First-principles data

Q: What does DFT-HSE06 give for TaZn2N3 in C2/m?
A: The calculated bandgap energy is 2.1 eV.
Measurements on TaZn2N3 (alloy, P63mc) find a band gap of 2.4 eV (film, UV-Vis absorption).

Task: estimate the DFT-HSE06 result for Ga3In2As5 in Imm2.
Answer: calculated bandgap energy 0.7 eV
Experimentally, Ga0.6In0.4As (alloy, F-43m) has a band gap of 0.9 eV (polycrystal, direct, n-type, extrapolated to 0 K, optical absorption).

Q: What does DFT-HSE06 give for IrCuLa2As2O2 in P-4m2 ((001) biaxial strain, ε = -3%)?
A: The calculated bandgap energy is 0.0 eV.

Q: What does DFT-HSE06 give for YbLiS2 in R-3m (remark: 4f levels left out)?
A: The calculated bandgap energy is 3.0 eV.

Task: estimate the rev-vdW-DF2 result for Al2Ga6Se5S3 in P3m1 ((0001) biaxial strain, ε = +3%).
Answer: calculated bandgap energy 0.6 eV

Task: estimate the TASK result for C4H4N8 in P2_1/c.
Answer: calculated bandgap energy 2.7 eV

Q: What does DFT-r2SCAN give for RuSrO3 in Pnma (strained +2.25% in shear between [100] and [010])?
A: The calculated bandgap energy is 0.0 eV.
In the lab, unstrained RuSrO3 (Pnma) shows a band gap of 0 eV (a metal, no gap).

Task: estimate the MVS result for Pt3TeS3Se2 in P3m1.
Answer: calculated bandgap energy 0.0 eV